When gamma-MoC is calculated with r²SCAN, the average volume per atom is 10.3 Å³/atom.

We ran PBE on YGaN<sub>2</sub> [P3m1] (-1% biaxial strain in the (0001) plane) and found that its average volume per atom is 15.0 Å³/atom.

We ran rev-vdW-DF2 on hcp Re [P6<sub>3</sub>/mmc] and found that its average volume per atom is 14.8 Å³/atom. Measurements on it find a volume of 14.71 Å³/atom (diffraction).

When Zr<sub>2</sub>VN<sub>3</sub> [P-3m1] is calculated with PBEsol (remark: doubtful), the average volume per atom is 10.7 Å³/atom.

We ran MEAM (force field) on ω-Ti and found that its average volume per atom is 17.7 Å³/atom. As measured, Ti (P63/mmc) has a volume of 17.64 Å³/atom (diffraction).

When SiO<sub>2</sub> [Cc] is calculated with PBEsol, the average volume per atom is 15.5 Å³/atom. Experimentally, it has a volume of 14.74 Å³/atom (diffraction).

When zinc-blende InP [F-43m] (at 3 GPa) is calculated with GFN1-xTB (tight binding), the average volume per atom is 25.6 Å³/atom. Experimentally, InP (F-43m) at ambient pressure has a volume of 25.03 Å³/atom (diffraction).

We ran rigid-ion Morse (force field) on ZnO [F-43m] (+1.5% biaxial strain in the (001) plane) and found that its average volume per atom is 11.7 Å³/atom. When unstrained ZnO (P63mc) is measured, the volume is 11.90 Å³/atom (293 K, diffraction).